Computed values

Ga₄La₃Pt₇ [C2/m] / r2SCAN meta-GGA / volume: 19.3 Å³ per atom
VF₃ (vanadium(III) fluoride) [C2/c] / r2SCAN+U / volume: 12.6 Å³ per atom [measured: VF3 (R-3c): volume 12.95 Å³/atom (diffraction)]